DFT results

[DFT-LDA] vanadium manganese germanide (VMn2Ge) (#123), -1.2% biaxial strain parallel to (100): D(E) averaged from about 0.2 eV below to about 0.2 eV above EF = 0.869 states/eV per atom, average band velocity magnitude at EF = 2.312 10⁵ m/s, near-EF spin polarization = -45.77 %, maximum spin magnetic moment on a single atom = 0.514 Bohr magnetons
[r²SCAN+rVV10] manganese platinum selenide (MnPt3Se8) (#12): ρ = 8.296 g/cm3, avg. NN distance rNN = 2.513 Å, cell length a = 10.72 Å, cell length b = 7.407 Å, lattice parameter c = 8.345 Å, β (conventional cell) = 129.8 °
[DFT (PBEsol)] AsBGaP (#160): average volume per atom = 16.7 Å³ per atom
[MACE-MPA-0 (machine-learned potential)] Ba-Pb compound BaPb5 (#191): elastic tensor component C44 = 12.00 GPa, VRH Poisson's ratio = 0.326, polycrystalline longitudinal sound velocity = 2.144 km/s, polycrystalline transverse sound velocity = 1.088 km/s, elastic Debye temperature θD = 112.2 K
[PET-OMat-S (machine-learned potential)] Co-Ti-Al compound Co2Ti3Al3 (#123) (remark: without LO-TO splitting): highest-frequency Γ mode without LO–TO splitting = 341 cm^-1
[optPBE-vdW] cubic PdSe2: average volume per atom = 21.0 Å³ per atom; vs expt.: PdSe2 (Pbca): volume = 21.20 Å³/atom (diffraction)
[HISS] W-Fe-Pt compound WFePt6 (#123): net spin moment = 0.00 Bohr magnetons per atom
[HSE06 hybrid DFT] Ba-Zn-Al compound Ba4Zn2Al (#166): K0 = 15 GPa